{"formula": "NiMg3O4", "sg": "Pm-3m, No. 221", "case": "uniaxial strain ∥ [110]: -3%", "xc": "HSE06", "average volume per atom [A^3/atom]": 9}
{"formula": "MgAl2O4 spinel", "sg": "Fd-3m", "case": "-0.8% biaxial strain in the (111) plane", "observed": "unstrained MgAl2O4 (Fd-3m): volume 9.87 Å³/atom (diffraction)", "xc": "PBEsol", "average volume per atom [A^3/atom]": 9}
{"formula": "GaBP2", "sg": "P3m1, No. 156", "case": "under biaxial strain of +1.5% in the (0001) plane", "xc": "LDA", "average volume per atom [A^3/atom]": 16}
{"formula": "zirconium trisulphide", "sg": "P2_1/m, No. 11", "case": "uniaxial strain ∥ [100]: -2%", "xc": "r2SCAN+D3(BJ)", "average volume per atom [A^3/atom]": 21}
{"formula": "Co5Pd", "sg": "P-3m1", "case": "at 15 GPa", "xc": "CHGNet 0.3.0 (machine-learned potential)", "average volume per atom [A^3/atom]": 11}
{"formula": "SnCsF2Br", "sg": "Cm, No. 8", "xc": "LDA", "average volume per atom [A^3/atom]": 27}
{"formula": "Zn2Cd3Se4Te", "sg": "Cm, No. 8", "case": "at 6 GPa", "xc": "HISS", "average volume per atom [A^3/atom]": 25}
{"formula": "Ta3W2Ru", "sg": "P4/mmm", "xc": "r2SCAN", "average volume per atom [A^3/atom]": 16}
{"formula": "GaInSTe2", "sg": "Cc, No. 9", "case": "under biaxial strain of -1% in the (001) plane", "xc": "r2SCAN", "average volume per atom [A^3/atom]": 31}
{"formula": "Al3ZrHf2", "sg": "Cmmm, No. 65", "xc": "OFR2", "average volume per atom [A^3/atom]": 18}
{"formula": "Rh2In2Sn", "sg": "P-3m1", "case": "-3% biaxial strain in the (0001) plane", "xc": "SevenNet-l3i5 (machine-learned potential)", "average volume per atom [A^3/atom]": 20}
{"formula": "Mg2V2O7", "sg": "P-1", "case": "-2% biaxial strain in the (010) plane", "observed": "unstrained Mg2V2O7 (P-1): volume 12.13 Å³/atom (diffraction)", "xc": "PBEsol", "average volume per atom [A^3/atom]": 12}
{"formula": "PtS", "sg": "P42/mmc", "observed": "volume 18.36 Å³/atom (diffraction)", "xc": "PBEsol", "average volume per atom [A^3/atom]": 18}
{"formula": "Ag2PdZr", "sg": "I4/mmm, No. 139", "xc": "SevenNet-l3i5 (machine-learned potential)", "average volume per atom [A^3/atom]": 18}
{"formula": "Cd2SCl2", "sg": "P-3m1, No. 164", "xc": "vdW-DF3-opt2", "average volume per atom [A^3/atom]": 23}
{"formula": "Fe2Mn2YLaP4", "sg": "C222, No. 21", "xc": "PBEsol", "average volume per atom [A^3/atom]": 14}
{"formula": "potassium azide", "sg": "R-3m, No. 166", "observed": "KN3 (I4/mcm): volume 16.62 Å³/atom (diffraction)", "xc": "HSE06", "average volume per atom [A^3/atom]": 21}
{"formula": "NiTi3Co4", "sg": "Im-3m, No. 229", "xc": "vdW-DF-cx", "average volume per atom [A^3/atom]": 12}
{"formula": "ordered PbSe0.5Te0.5", "sg": "Pmm2, No. 25", "xc": "PBEsol", "average volume per atom [A^3/atom]": 31}
{"formula": "BaHfP2", "sg": "R-3m", "xc": "OFR2", "average volume per atom [A^3/atom]": 24}
{"formula": "carbonyl sulphide", "sg": "R3m, No. 160", "case": "at 3 GPa", "xc": "r2SCAN+rVV10", "average volume per atom [A^3/atom]": 16}
{"formula": "ordered AlAs0.8Sb0.2", "sg": "I-4m2, No. 119", "case": "uniaxial strain ∥ [001]: +0.5%", "xc": "GFN1-xTB (tight binding)", "average volume per atom [A^3/atom]": 22}
{"formula": "AlGaInBP4", "sg": "I-4, No. 82", "xc": "r2SCAN", "average volume per atom [A^3/atom]": 19}
{"formula": "Ga5PAsSb3", "sg": "R3m", "case": "-1.6% biaxial strain in the (10-10) plane", "xc": "PBEsol", "average volume per atom [A^3/atom]": 25}